[MS2] intermetallic Mn₃Sn in I4/mmm, #139, +3.6% equibiaxial strain in (001): DOS within ~0.2 eV of EF = 0.525 states/eV per atom, average electron speed at the Fermi level = 3.233 10⁵ m/s, electron spin polarization in an energy window around EF = -63.59 %, maximum atom-resolved spin moment = 3.515 Bohr magnetons [lab value: unstrained Mn3Sn (hexagonal, AB-stacked breathing kagome, P63/mmc): ordered moment 3 μB (for Mn, neutron diffraction)]
[SevenNet-l3i5 (machine-learned potential)] AlIn3Bi4 in P-43m: volume = 38.9 Å^3/atom
[AM05] Mn3Ge in Pm-3m (remark: doubtful: it includes the strain energy of another functional's geometry): enthalpy of formation = -0.02 eV/atom
[HSE] pyrophanite (MnTiO3) in R-3: computed direct band gap = 3.423 eV, maximum atom-resolved spin moment = 4.525 Bohr magnetons [lab value: ordered moment 4.529 μB (for Mn, 5 K, neutron powder diffraction)]
[HSE] Br₂F₂Sn in Cmmm, #65, fixed TiF₂Br₂ cell: computed direct band gap = 2.568 eV
[GGA-PBEsol] AsGaInSb in C2/m, #12: DOS within ~0.2 eV of EF = 0.370 states/eV per atom, average electron speed at the Fermi level = 10.46 10⁵ m/s
[GGA-PBEsol] intermetallic PtAu in P4/mmm, #123 (remark: doubtful): DOS within ~0.4 eV of EF = 0.813 states/eV per atom, energy relative to the R3̄m ordering = 53.41 meV/atom
[r²SCAN] Sc3Al2InN6 in P1, Cm order: volume = 10.7 Å^3/atom
[r²SCAN] cubic monocalcium silicate perovskite in Pm3̄m, #221: K0 = 244 GPa [lab value: bulk modulus 232 GPa (cubic perovskite, extrapolated to zero pressure, with K' = 4.8, multiple-anvil P-V-T)]
[GGA-PBE] HfNbV2O8 in C2/m, spins ferromagnetic: magnetic moment = 0.25 μ_B/atom
[GGA-PBEsol] anatase-type tin(IV) oxide in I4₁/amd, #141: computed direct band gap = 1.331 eV [lab value: SnO2 (rutile, P42/mnm): band gap 3.8 eV (powder, UV-vis-NIR diffuse reflectance)]
[mBJ] Sc3TaO7 in C2221, +0.8% biaxial strain in the (010) plane: electron effective mass = 1.80 m_e
[GGA-PBEsol] Ge₂Si₄W₃ in Cm, #8, +1.5% equibiaxial strain in (001): DOS within ~0.2 eV of EF = 0.153 states/eV per atom
[GGA-PBEsol] ruthenium monoarsenide (RuAs) in Pnma, #62, uniaxial ε_[001] = -3%, ε⊥ = 0: DOS within ~0.2 eV of EF = 0.656 states/eV per atom, energy relative to the unstrained structure = 13.41 meV/atom, uniaxial stress (tension positive) = -9.849 GPa
[BLYP] magnesium cadmium zinc sulfide (MgCd₂ZnS₄) in P3m1, #156, uniaxially strained by +1% along [11̄00]: hole eff. mass (directional harmonic avg.) = 0.496 m_e
[PBE+D3(BJ)] hafnium zirconium titanium sulfide (HfZrTiS₆) in R3, #146, fixed HfZrTiSe₆ cell: average nearest-neighbor distance = 2.492 Å, average distance from the S site to its 3 nearest neighbors = 2.534 Å